Computed values

Nd2CoO4 (Fmmm)
functional: DFT-PBEsol
remark: not the ground state
total magnetic moment per atom: 0.00 μB per atom

kesterite Cu2ZnSnSe4 (I-4), +1% biaxial strain in the (001) plane
functional: DFT-PBEsol
V/N: 23.2 Å³/atom
expt.: unstrained Cu2ZnSnSe4 (I-42m): volume 22.93 Å³/atom (diffraction)

1T-lithium titanium disulfide (P-3m1)
functional: DFT-PBEsol
V/N: 15.3 Å³/atom
expt.: volume 16.03 Å³/atom (diffraction)

spinel CdCr2S4 (Fd-3m), spins ferromagnetic
functional: PBE+U
total magnetic moment per atom: 0.86 μB per atom
expt.: CdCr2S4 (spinel, Fd-3m): saturation moment per atom 0.793 μB (single crystal, 4.2 K, vapor transport grown)

MgFe2O4 (I41/amd), -2.4% uniaxial strain along [100]
functional: hybrid DFT (HSE06)
computed band gap: 2.70 eV

γ′-TaCo3, at p = 1.5 GPa
functional: DFT (r2SCAN)
V/N: 11.7 Å³/atom
expt.: TaCo3 (Pm-3m) at ambient pressure: volume 12.36 Å³/atom (diffraction)

anti-NiAs-type niobium nitride, initially P63/mmc
functional: PET-OMat-S (machine-learned potential)
G_H: 176.4 GPa
Young's modulus (Voigt–Reuss–Hill average): 447.9 GPa
C11: 546.8 GPa
C12: 226.8 GPa
C13: 188.1 GPa
C33: 620.5 GPa
expt.: NbN (hexagonal epsilon, P63/mmc): shear modulus 201 GPa (ceramic, 300 K, ultrasonic measurements); NbN (hexagonal): Young's modulus 480 GPa

Zr2CoNiIn (Cmmm), biaxially strained by -1.5% in the (001) plane
functional: DFT-PBEsol
unit cell dimension a: 9.918 Å
unit-cell parameter b: 10.01 Å
lattice constant c: 3.297 Å
crystallographic density D_x: 8.420 g cm⁻³
average nearest-neighbor distance: 2.600 Å
minimum distance from Zr to its nearest neighbors: 2.576 Å

AgMoO3 (Pm-3m)
functional: DFT-PBEsol
mean density of states in a window of roughly ±0.2 eV centred on E_F: 0.231 states/eV per atom
G_H: 72.19 GPa
Young's modulus (Voigt–Reuss–Hill average): 196.5 GPa
C11: 443.0 GPa
C12: 132.7 GPa
C44: 40.79 GPa

B3NP2 (P3m1), +0.75% strain applied along the [11-20] axis
functional: DFT-PBE
electron effective mass m*: 0.29 m₀

HfGeO4 (I41/a), -1% uniaxial strain along [100]
functional: RPBE
remark: doubtful
directionally averaged hole effective mass (harmonic mean): 1.408 m₀

La5Si3 (I4/mcm)
functional: DFT (r2SCAN)
remark: doubtful: it includes the strain energy of another functional's geometry
ΔE_f: -0.67 eV atom⁻¹